Computed values

Li2PbGeSe4 (I-4) by PBE+D3(BJ) → electron effective mass 0.75 m_e
ordered Sc0.5Al0.5N (C2/m), [010]–[100] shear strain: +1.5% by GGA-PBEsol → electron effective mass 0.34 m_e
EuGaAl3 (I-4m2), +1% biaxial strain parallel to (001) by SevenNet-l3i5 (machine-learned potential) → ΔE vs. the undeformed cell 0.898 meV/atom, average of the two in-plane principal stresses (tension taken as positive) 0.659 GPa
LiAgClBr (P4/mmm), -1.2% biaxial strain parallel to (100) by PBE0@PBE → computed band-gap energy 3.18 eV
scandium tantalate (ScTaO4) (P-4m2), pressurized to 3 GPa by r²SCAN → mean atomic volume 10.4 A^3/atom
SrGeS2 (Pmc21) by GGA-PBE (remark: doubtful: it includes the strain energy of another functional's geometry) → formation energy -1.21 eV per atom
ordered Si2.5Ge0.5N4 (Cc) by WC → hole effective mass (harmonic mean over directions) 1.377 m_e
2H-SiC (P63mc), -1% biaxial strain in the (0001) plane by GFN1-xTB (tight binding) → mean atomic volume 11.1 A^3/atom [measured: unstrained SiC (P63mc): volume 10.34 Å³/atom (diffraction)]
KOs2S6 (Fd-3m), pressurized to 2 GPa by GGA-PBEsol → N(E) within ~0.4 eV of E_F 0.862 states/eV per atom
mercuric oxide (HgO) (P3221), +0.75% uniaxial deformation along [1-100] by PBE+D3 → computed band-gap energy 0.63 eV [measured: unstrained HgO (Pnma): band gap 1.9 eV (powder)]
Bi7Br3 (C2/m), at 1 GPa by GGA-PBEsol → DOS(E_F) 0.494 states/eV per atom
gamma-nickel by PET-OMat-S (machine-learned potential) → modulus of rigidity (Hill average) 93.13 GPa, E_VRH 242.9 GPa, C11 283.6 GPa, C12 168.3 GPa, C44 128.4 GPa, Poisson's ratio ν_H in the Hill approximation 0.304 [measured: shear modulus 80 GPa, Young's modulus 200 GPa (annealed), C11 247 GPa (fcc), C12 153 GPa (fcc), C44 125 GPa (single crystal, 300 K), Poisson's ratio 0.32 (fcc, polycrystal, derived from measured elastic moduli)]